Compound	Space group	System	measured	Theory	Remark	Calculated smallest direct gap [eV]
YAH (YAlO3)	-	geometry optimized with r2SCAN	-	evGW0	-	6.84
monoclinic CsSbSe2	#14	using the r2SCAN-rVV10 relaxed structure	-	DD-RSH-CAM with spin-orbit coupling	-	2.58
monoclinic KSb5S8	#7	using the r2SCAN-rVV10 relaxed structure	optical gap 1.82 eV (crystalline)	CAM-B3LYP	-	4.77
NdFeO3	Pnma	-	optical gap 2.06 eV (orthorhombic)	r2SCAN0	4f levels left out	5.11
wurtzite BeO	P63mc	-	band gap 10.59 eV (ground-state structure, not zinc-blende; at Γ)	vdW-DF2	-	7.65
B1 CsF	-	-	-	r2SCAN	-	6.22
rhombohedral NaBO2	#167	-	-	BLYP	-	4.06
chalcopyrite CdGeAs2	#122	-	band gap 0.53 eV	r2SCAN+D4	-	0.17
pyrite-type PtSb2	Pa-3	-	smallest direct gap 0.4 eV	r2SCANh	-	0.50
chalcopyrite CdSiP2	-	geometry optimized with r2SCAN	smallest direct gap 2.71 eV (300 K, reflectance spectra)	an optimally tuned hybrid with spin-orbit coupling	-	2.08
K4Ge(P2S6)2	C2/c	-	-	revPBE+D3	-	2.01
orthorhombic CsLu7S11	#64	-	-	r2SCAN+D4	-	2.30
monoclinic NbS2Cl2	#12	-	-	PBE0	it relaxed far from the starting structure	3.42
CsBi4Te6	C2/m	on the r2SCAN+rVV10 structure	band gap 0.08 eV (approximate)	PBEsol-1/2	-	0.86
Bi4GeTe7	P-3m1	on the r2SCAN+rVV10 structure	band gap 0.21 eV (powder, temperature dependence of resistivity in the intrinsic region)	G0W0 from r2SCAN	-	0.99
CdIn2S4	Fd-3m	on the r2SCAN structure	smallest direct gap 2.62 eV (spinel, 300 K, allowed transition, optical)	QSGW with the vertex	-	2.68